Computed values

With DFT (PBEsol), we obtain for alpha-Sn (space group Fd-3m) (-1.6% uniaxial strain along [001]) a theoretical band gap of 0.00 eV. Experimentally, unstrained Sn (Fd-3m) has a band gap of 0 eV (at an unstated temperature).
With rev-vdW-DF2, we obtain for ScInN2 (space group Amm2) a mean electron mass of 0.38 electron masses.
With SCAN, we obtain for Cd2Hg2ZnTe5 (space group Imm2) (remark: doubtful: the gap is so narrow that the bands may be inverted) a mean electron mass of 0.02 electron masses.
Calculations on Pt4InGa (space group P-6m2) with MS2 yield a density of states within about 0.2 eV of the Fermi level of 0.291 states/eV per atom.
Calculations on Sr2Co2O5 (space group P4/mmm) (spins ferromagnetic) with HSEsol yield a largest spin moment on one atom of 2.995 μB. As measured, SrCoO2.5 (Ima2) has an ordered moment of 3.12 μB (for Co, give or take 0.13, the larger of two, on the octahedral site, at 10 K, by neutron diffraction, on a powder).
With PET-OMAD-S (machine-learned potential), we obtain for Mg2ZnO3 (space group P-6m2) (biaxially strained by +0.5% in the (0001) plane) an energy relative to the unstrained cell of 0.393 meV/atom and a mean in-plane stress, positive in tension of 1.145 GPa.
With DFT (PBEsol), we obtain for In4BAs2Sb3 (space group R3m) an energy of formation of 0.12 eV per atom.
With DFT (PBEsol), we obtain for HfZrTiO6 (space group P3m1) a mean electron mass of 1.85 electron masses.